First-principles data

HSE06 gives BaPtTeO6 (space group P312) a theoretical bandgap energy of 3.96 eV.
r2SCAN+rVV10 gives BaNbS3 (space group P6_3/mmc) a theoretical bandgap energy of 0.00 eV.
HSE06 gives Tl2Ag2ZrSe4 (space group C2/m) a theoretical bandgap energy of 0.88 eV.
r2SCAN predicts that Na2MnN (space group P4/nmm) has a theoretical bandgap energy of 0.00 eV.
r2SCAN+rVV10 gives Cs3PaS4 (space group Pnma) a theoretical bandgap energy of 1.92 eV.
HSE06 predicts that VRe2O8 (space group P-3m1) has a theoretical bandgap energy of 1.46 eV.
HSE06 gives Ba3Dy4O9 (space group R32) (remark: 4f levels left out) a theoretical bandgap energy of 4.78 eV.
r2SCAN gives CsUO3Cl (space group C2/m) a theoretical bandgap energy of 2.10 eV.
r2SCAN predicts that G-phase Ti6Ni16Ge7 has a theoretical bandgap energy of 0.00 eV.
HSE06 predicts that Y2SeS2 (space group Fddd) has a theoretical bandgap energy of 2.32 eV.
HSE06 gives Au4P2S6 (space group C2/m) a theoretical bandgap energy of 0.94 eV.
r2SCAN gives Na8Tl3In3Ga2 (space group R3m) a theoretical bandgap energy of 0.00 eV.
HSE06 gives CsMnTe2 (space group I-4m2) a theoretical bandgap energy of 0.00 eV.
HSE06 predicts that Be2TiO4 (space group R-3) has a theoretical bandgap energy of 5.66 eV.
HSE06 gives NbSBr (space group Imm2) a theoretical bandgap energy of 0.85 eV.
r2SCAN+rVV10 gives BaS2 (space group C2/c) a theoretical bandgap energy of 1.93 eV. When BaS2 (C2/c) is measured, the band gap is 2.72 eV (nanostructure, diffuse reflectance).
HSEsol gives Cs2GeI2Br4 (space group I4/mmm) a theoretical bandgap energy of 0.41 eV.
r2SCAN+rVV10 predicts that Co(OH)2 (space group Cmc2_1) has a theoretical bandgap energy of 1.50 eV.
r2SCANh predicts that Sr2YTaO6 (space group I4/m) has a theoretical bandgap energy of 5.31 eV. Experimentally, Sr2YTaO6 (P21/c) has a band gap of 4.7 eV (powder, diffuse reflectance).
r2SCAN predicts that MgZrNi4 (space group F-43m) has a theoretical bandgap energy of 0.00 eV.
r2SCAN gives CaSe (space group P6_3/mmc) a theoretical bandgap energy of 2.06 eV. In the lab, CaSe (phase not stated) shows a band gap of 3.85 eV (2 K, indirect, X-Γ).
r2SCAN+rVV10 predicts that RbAgBi2Se4 (space group R-3m) has a theoretical bandgap energy of 0.83 eV.
HSE06 gives TlNO3 (space group R3m) a theoretical bandgap energy of 4.94 eV.
HSEsol gives BaTaSe3 (space group P6_3/mmc) a theoretical bandgap energy of 0.00 eV.